The point defect v_Si^× in Ti2CSi (Pmm2, No. 25) (32-atom supercell, +0.8% in-plane biaxial strain, (001)-oriented in the ordered crystal's frame, pure-element reservoirs) was studied in PET-OMAD-S (machine-learned potential) (remark: doubtful: the cell isn't fully relaxed), where its energy of formation equals 1.96 eV.
Within DFT-PBEsol, the point defect Al_Co (next to 10 Co and 2 Ru) in Co6Ru (C2/m, No. 12) (with 4.17% aluminum) is found to have an average DOS within approximately ±0.4 eV of the Fermi level of 1.425 states/eV per atom, a spin polarization near EF of -21.07 %, a M_tot per cell of 30.56 μB and a maximum local spin moment of 1.598 μB.
Within PBE+rVV10L, a sheet of BiSbTe3 (R3m) (1 layer) is found to have a computed energy band gap of 0.76 eV.
Ca3BN3 (P4/mmm) was studied in DFT-PBE, where its atomic volume equals 14.8 Å³/atom. Experimentally, it has a volume of 14.78 Å³/atom (diffraction).
The (11-20) face of AgScS2 (R3m, No. 160) (7.4 Å slab) was studied in DFT-PBE, where its computed minimum direct energy gap equals 1.699 eV.
Within DFT-PBE, the point defect O_N (next to 6 Mo) in Mo3TiN4 (P-6m2, No. 187) (1-in-16 doping, with +1.5% equibiaxial strain parallel to (0001)) is found to have an average DOS within approximately ±0.4 eV of the Fermi level of 0.497 states/eV per atom.
Within DFT-PBEsol, the (11-20) surface of CdZnSe2 (P3m1) (8.3 Å film) is found to have an E_vac − E_VBM of 5.84 eV.
Within r2SCAN+SOC, the point defect Mg_In in ordered YSc0.5In0.5N2 (C2/m, No. 12) (1 in every 4 substituted) (remark: doubtful: it includes the strain energy of another functional's geometry) is found to have a ΔE_sub of -0.56 eV.
Within DFT-PBE, the (11-20) face of PtPdF6 (R-3, No. 148) (13.2 Å slab) is found to have a CBM depth below vacuum of 7.91 eV.
ordered Cs0.25K0.75Cl0.5I0.5 (I4/mmm, No. 139) was studied in DFT-PBEsol, where its direction-averaged optical dielectric constant equals 2.658, its n_avg (long-wavelength limit, mean over directions) equals 1.630 and its birefringence Δn (ne − no) equals -0.003.
Within DFT-PBEsol, the (100) face of rutile CrO2 (P42/mnm, No. 136) (6.6 Å slab) is found to have a mean nearest-neighbour distance of 1.821 angstrom, a slab thickness between the outermost nuclei of 6.156 angstrom and a shortest interatomic distance of 1.781 angstrom.
Within DFT-PBE, the point defect Sb_Si in stishovite (SiO2) (P42/mnm, No. 136) (1 in every 8 substituted) is found to have a lattice constant a of 4.352 angstrom, a unit-cell edge length c of 2.779 angstrom, a mean dopant–neighbour distance over the 6 closest atoms of 2.050 angstrom and a ΔV_atom/V_atom of 9.028 %.
BiInAuCo (Pmn21, No. 31) was studied in DFT-PBEsol, where its atomic volume equals 19.9 Å³/atom.
A (11-20) slab of BiNaS2 (roughly 8 Å in thickness, a {110} face of the cubic parent, outermost bismuth substituted with yttrium) was studied in DFT-PBE, where its E_vac − E_VBM equals 5.01 eV.
The (111) face of α-Sn (18.8-Å-thick slab passivated with hydrogen) was studied in DFT-PBEsol, where its work function equals 4.48 eV.
Sc4Fe3CoRh4 (P2/m) was studied in DFT (LDA) (remark: doubtful: it includes the strain energy of another functional's geometry), where its alloy formation enthalpy from the Imma parent compounds ScFeRh and ScCoRh equals 4.784 meV per atom.
ordered GaAl0.5In0.5S3 (R3, No. 146) was studied in DFT-PBEsol, where its electron effective mass equals 0.11 mₑ.
A (110) slab of FeNi (approx. thickness: 9 Å, orientation: {100} (parent cubic basis)) was studied in DFT-PBE, where its magnetization M equals 1.69 Bohr magnetons per atom.
A nanosheet of ordered In0.5Ga0.5S (R3m, No. 160) (3 ML) was studied in HSE06@PBE (remark: doubtful), where its CBM depth below vacuum equals 4.88 eV.
Al6GaSiAs8 (P1, No. 1) (two dopants in close proximity) was studied in DFT-PBEsol, where its shortest Si–Si distance equals 4.042 angstrom.
The point defect Na_Mg in SnFe2MgO6 (R3, No. 146) (1 in every 4 substituted) was studied in DFT-PBEsol, where its M_tot per cell equals 3.001 μB and its maximum local spin moment equals 3.661 μB.
A nanosheet of C was studied in DFT-PBEsol, where its work function equals 4.31 eV.
The point defect Ga_In^× (site 1 of 3) in GaIn5P6 (P-4m2, No. 115) (24-atom host supercell, chemical potentials taken from the elemental phases) was studied in MACE-MPA-0+D3(BJ) (machine-learned potential), where its energy of formation equals -0.34 eV.
Within DFT-PBEsol, the point defect v_S^× (site 3 of 3) in CeOS (P3m1, No. 156) (36-atom simulation cell) is found to have a M_tot per cell of 2 μB and a maximum local spin moment of 0.411 μB.